Calculated properties

- ordered Si0.5Ge0.5 (space group No. 59), neutral antisite Si on the Ge sublattice, 32-atom cell: r²SCAN0+SOC calculated largest gap near EF 1.447 eV, calculated energy gap between occupied and unoccupied states 1.447 eV; vs measured: Si0.5Ge0.5 (alloy, amorphous): optical gap = 1.43 eV (film, hydrogenated a-Si,Ge:H, about 50 at.% Ge, magnetron sputtered, Tauc plot)
- Sn3GeS4Se4 (space group No. 10), Te substituting for S (next to 3 Sn), 1 in 8: PBE0-1/3 calculated largest gap near EF 2.040 eV, calculated energy gap between occupied and unoccupied states 2.040 eV
- KHgC2N2I (space group Cmcm), In substituting for Hg, 1 in 6: r²SCAN+D4+SOC calculated largest gap near EF 2.156 eV, calculated energy gap between occupied and unoccupied states 0.000 eV
- MgCd2Zn3Se6 (space group Cm), neutral Zn vacancy (site 3 of 3), 36-atom cell: HSE calculated largest gap near EF 1.852 eV, calculated energy gap between occupied and unoccupied states 0.000 eV, net spin magnetisation per cell 1.989 μ_B, max. atomic spin moment ms 0.277 μ_B
- FrKAu4P2 (space group No. 119), neutral Fr vacancy defect, 32-atom cell: HSE calculated largest gap near EF 1.751 eV, calculated energy gap between occupied and unoccupied states 0.000 eV
- CsPbCO3F (space group No. 187), Tl substituting for Pb, 1 in 6: r²SCAN (remark: doubtful: the cell's symmetry or starting geometry may have kept it from a lower structure) calculated largest gap near EF 3.321 eV, calculated energy gap between occupied and unoccupied states 0.000 eV; vs measured: undoped CsPbCO3F (P-6m2): band gap = 4.1 eV (experimental value quoted from Tran et al. 2014)
- H2P2ZrO6, sheet: HSE calculated largest gap near EF 6.158 eV, calculated energy gap between occupied and unoccupied states 6.158 eV
- ferroelectric LiTaO3 (space group R3c), Sc substituting for Li, 1 in 8: GGA-PBEsol calculated largest gap near EF 3.563 eV, calculated energy gap between occupied and unoccupied states 0.000 eV; vs measured: undoped LiTaO3 (R3c): band gap = 4.8 eV (powder, UV-vis diffuse reflectance)
- cubic CaSiO3 perovskite, Ru substituting for Si, 1 in 7: HSE calculated largest gap near EF 1.951 eV, calculated energy gap between occupied and unoccupied states 1.813 eV, net spin magnetisation per cell 2 μ_B, max. atomic spin moment ms 1.442 μ_B
- Mg2RuFeO6 (space group No. 146), neutral Mg vacancy defect (site 1 of 2), 40-atom cell: HSE (remark: doubtful) calculated largest gap near EF 1.104 eV, calculated energy gap between occupied and unoccupied states 0.490 eV, net spin magnetisation per cell 10 μ_B, max. atomic spin moment ms 4.127 μ_B
- K2CuVS4 (space group No. 70), Cl substituting for S, 1 in 16: PBE0 calculated largest gap near EF 2.877 eV, calculated energy gap between occupied and unoccupied states 2.877 eV, net spin magnetisation per cell 1 μ_B, max. atomic spin moment ms 0.953 μ_B
- Sr2RuRhO6 (space group No. 148), neutral O vacancy defect, 30-atom cell: HSE calculated largest gap near EF 1.335 eV, calculated energy gap between occupied and unoccupied states 1.335 eV, net spin magnetisation per cell 9 μ_B, max. atomic spin moment ms 2.488 μ_B
- Sn12GeSiO16 (space group P3m1), neutral Sn vacancy (site 1 of 4), 30-atom cell: HSE calculated largest gap near EF 1.831 eV, calculated energy gap between occupied and unoccupied states 0.000 eV
- ScIn2Al3N6 (space group No. 8), Cd substituting for Al (site 2 of 3), 1 in 9: HSE calculated largest gap near EF 1.943 eV, calculated energy gap between occupied and unoccupied states 0.000 eV, net spin magnetisation per cell 1 μ_B, max. atomic spin moment ms 0.267 μ_B
- In3Al3NP5 (space group No. 156): HSE calculated largest gap near EF 0.237 eV, calculated energy gap between occupied and unoccupied states 0.237 eV
- CdIn2SeTe3 (space group No. 1), Al substituting for In (site 1 of 2), 1 in 10: GGA-PBEsol calculated largest gap near EF 0.835 eV, calculated energy gap between occupied and unoccupied states 0.835 eV
- ordered Ga0.25Al0.75As (space group No. 25), Cd substituting for Al (site 1 of 2), 1 in 12: HSE calculated largest gap near EF 1.915 eV, calculated energy gap between occupied and unoccupied states 0.000 eV; vs measured: undoped Ga0.25Al0.75As (alloy, F-43m): band gap = 2.0 eV (300 K, indirect, Schottky barrier photoresponse)
- Zn2Sn2As3Sb (space group No. 5), Cd substituting for Zn, 1 in 8: HISS calculated largest gap near EF 0.824 eV, calculated energy gap between occupied and unoccupied states 0.824 eV
- Ga6AlPAs6 (space group R3m), neutral Ga vacancy (site 3 of 6), 42-atom cell: GGA-PBEsol calculated largest gap near EF 0.223 eV, calculated energy gap between occupied and unoccupied states 0.000 eV
- LuScHfO5 (space group Cmc21), Cl substituting for O (site 2 of 5), 1 in 20: DSH calculated largest gap near EF 3.273 eV, calculated energy gap between occupied and unoccupied states 2.556 eV, net spin magnetisation per cell 1 μ_B, max. atomic spin moment ms 0.050 μ_B
- SrCaMo2O8 (space group No. 119), neutral O vacancy defect (site 2 of 2), 36-atom cell: HSE calculated largest gap near EF 3.087 eV, calculated energy gap between occupied and unoccupied states 2.280 eV
- Ca3BPO3 (space group P63/mmc): DSH calculated largest gap near EF 3.854 eV, calculated energy gap between occupied and unoccupied states 3.854 eV
- GdCuO2 (space group P63/mmc), Ce substituting for Gd, 1 in 8: GGA-PBEsol calculated largest gap near EF 2.141 eV
- RbPbAs (space group No. 186), Ga substituting for Pb, 1 in 8: HSE calculated largest gap near EF 0.618 eV, calculated energy gap between occupied and unoccupied states 0.000 eV